Computed values

At the SevenNet-l3i5 (machine-learned potential) level, CrMoN2 in No. 8 shows a shear modulus (Hill average) of 136.3 GPa, a Young's modulus (Hill average) of 354.7 GPa, a Poisson's ratio (Hill average) of 0.301, a longitudinal speed of sound in a polycrystal of 7.815 km/s, a transverse speed of sound in a polycrystal of 4.166 km/s and an elastic Debye temperature of 658.9 K.
According to PBE, L12 Ni3Si (at the lattice parameters of Ni3Ge) has a bulk modulus of 156 GPa.
At the revTPSS level, Pt2Al3 in No. 164 (at 8 GPa) shows a density of states within about 0.2 eV of the Fermi level of 0.170 states/eV per atom.
At the PBEsol level, BeHg3Zn2Te6 in No. 8 shows a volume of 30.0 Å³ per atom.
At the r²SCAN level, SnSi3O8 in No. 156 shows a volume of 19.3 Å³ per atom.
According to PBE, a sheet of NiO has a mean distance to the nearest neighbour of 1.919 Å, a height between the outermost atoms of 0.000 Å, a lattice constant a of 2.714 Å and a mean distance from the Ni site to its 4 nearest neighbours of 1.919 Å.
At the rSCAN level, Ga3AlP4 in No. 38 (at 4.5 GPa) (remark: doubtful) shows a mean electron effective mass of 0.47 electron masses.
According to MACE-MPA-0+D3(BJ) (machine-learned potential), TaNb3Sb4 in No. 25 has a volume of 20.8 Å³ per atom.
According to PBE, ferroelectric orthorhombic HfO2 has a volume of 11.2 Å³ per atom. As measured, HfO2 (P21/c) has a volume of 11.53 Å³/atom (diffraction).
According to r²SCAN, CuTe in No. 194 has a formation energy of -0.07 eV per atom. Measurements on CuTe (Pmmn) find a formation enthalpy of -23.19 kJ/mol (powder, 298 K, high-speed emf).
According to PBEsol, Ta3W3C2N in P3 has a volume of 12.8 Å³ per atom.
According to PBE+D4, BiSbTe3 in No. 160 (uniaxial strain ∥ [1-100]: +0.75%) has a volume of 33.0 Å³ per atom.
At the PBEsol level, Cr3Ge2 in No. 187 shows a volume of 13.5 Å³ per atom.
According to PBEsol, Ba2RuTiO6 in No. 123 has a density of 6.926 g/cm³, a mean distance to the nearest neighbour of 2.137 Å, a lattice constant a of 3.953 Å, a lattice constant c of 7.971 Å and a mean distance from the Ti site to its 6 nearest neighbours of 1.973 Å.
At the PET-OMat-S+D3(BJ) (machine-learned potential) level, YIn2GaO6 in No. 146 (uniaxial strain ∥ [1-100]: +1%) shows a volume of 12.5 Å³ per atom.
According to MACE-MPA-0 (machine-learned potential), GaAlN2 in No. 123 (remark: without LO-TO splitting) has a highest zone-center phonon frequency of 626 cm⁻¹.